Task: estimate the WC result for CaSnCl6 [R-3].
Answer: calculated lowest direct bandgap 2.885 eV

Q: What does r2SCAN meta-GGA give for FeSi [P21/c] (+0.8% uniaxial strain along [100])?
A: The maximum first-shell bond length around silicon is 2.774 Å and the average Poisson strain is -0.228 %.

Q: What does HSE12s give for VCo2Sn [Fm-3m] (remark: doubtful: the cell isn't fully relaxed)?
A: The volume is 16.2 Å³ per atom.
As measured, it has a volume of 13.46 Å³/atom (diffraction).

Task: estimate the r2SCAN meta-GGA result for Fe2Pd8Pt [C2/m].
Answer: mean bond length between the Pt site and its 12 nearest neighbours 2.789 Å

Q: What does SevenNet-l3i5 (machine-learned potential) give for Pd2B [Pnnm] ((001) in-plane biaxial strain of +0.75%)?
A: The E(ε) − E(0) is 0.771 meV atom⁻¹ and the mean in-plane normal stress in the tension-positive convention is 1.266 GPa.

Task: estimate the PET-MAD-S 1.6 (machine-learned potential) result for MoTa2Nb4 [C2/m] (under 6 GPa pressure).
Answer: volume 17.1 Å³ per atom

Q: What does r²SCAN50 give for In3Al2PSb4 [C2]?
A: The calculated electronic band gap is 3.12 eV.

Task: estimate the r2SCAN meta-GGA result for BaMgGa4 [P6/mmm].
Answer: heat of formation -0.38 eV atom⁻¹

Q: What does r²SCAN+SOC give for SrAu4Bi4 [I4/m]?
A: The N(E) within ~0.2 eV of E_F is 0.292 states/eV per atom.

Q: What does r²SCAN+SOC give for NpIr2Ge2 [I4/mmm]?
A: The N(E) within ~0.2 eV of E_F is 0.699 states/eV per atom, the largest on-site spin moment is 3.681 μ_B and the maximum absolute local orbital moment is 1.646 μ_B.

Task: estimate the MACE-MPA-0 (machine-learned potential) result for Ti4NbN5 [I4/mmm].
Answer: modulus of rigidity (Hill average) 146.3 GPa, isotropic Young's modulus in the Voigt–Reuss–Hill (VRH) scheme 368.9 GPa, C11 451.9 GPa, C12 229.5 GPa, C13 105.1 GPa and C33 525.6 GPa

Task: estimate the r2SCAN meta-GGA result for Ni2CoCuIn2 [P3m1].
Answer: magnetic moment 0.27 Bohr magnetons per atom

Q: What does DFT (PBEsol) give for β-BiFeO3 [Pnma] (under 2 GPa pressure) (remark: not the ground state)?
A: The magnetic moment is 0.61 Bohr magnetons per atom.
Experimentally, BiFeO3 (perovskite) has a saturation moment per atom of 0.01 μB (in a saturating field, 5 K, weak ferromagnetism of canted antiferromagnet, epitaxial film, SQUID magnetometry).

Task: estimate the DFT (PBEsol) result for BaIrAlO6 [P-31m].
Answer: N(E) within ~0.4 eV of E_F 0.789 states/eV per atom, electron spin polarization in an energy window around E_F -0.16 %, largest on-site spin moment 0.097 μ_B and ΔE vs. P312 order 205.7 meV atom⁻¹

Task: estimate the AM05 result for HfWTi3C5 [R3m].
Answer: calculated electronic band gap 0.00 eV

Q: What does r²SCAN+D3(BJ) give for AuGaSSe [P3m1]?
A: The C13 is 22.92 GPa, the C33 is 57.78 GPa, the C44 is 3.95 GPa and the Poisson's ratio (Voigt–Reuss–Hill average) is 0.346.

Task: estimate the GFN1-xTB (tight binding) result for fcc Rh (uniaxial strain ε = +1.2% along [111]).
Answer: E(ε) − E(0) 1.746 meV atom⁻¹ and tension-positive uniaxial stress 2.857 GPa

Q: What does DFT (PBEsol) give for Ta3Pd [Cmmm] (remark: without LO-TO splitting)?
A: The highest-frequency Γ mode without LO–TO splitting is 186 cm^-1.

Q: What does HSE06 hybrid DFT give for Rb2CdPb [Cmcm]?
A: The calculated electronic band gap is 0.47 eV.

Q: What does r²SCAN+D3(BJ) give for C4H8N2O2Se [P-1] (remark: doubtful)?
A: The conduction-band effective mass is 3.62 m_e.

Q: What does SevenNet-l3i5 (machine-learned potential) give for Ca2ScO3F [P4/nmm]?
A: The heat of formation is -3.27 eV atom⁻¹.

Task: estimate the HSE06 hybrid DFT result for Ac2O3 [P-3m1].
Answer: calculated electronic band gap 4.98 eV

Task: estimate the BLYP result for TaRh2 [Cmcm] (remark: doubtful: it includes the strain energy of another functional's geometry).
Answer: heat of formation -0.50 eV atom⁻¹

Task: estimate the HSE06 hybrid DFT result for Ag3TlZrS4 [P-43m] (-1% biaxial strain in the (001) plane).
Answer: crystal density 4.996 g/cm^3, mean NN distance 2.551 Å, minimum first-shell distance around Ag 2.628 Å, maximum first-shell bond length around silver 2.644 Å and strain perpendicular to the (001) plane 0.806 %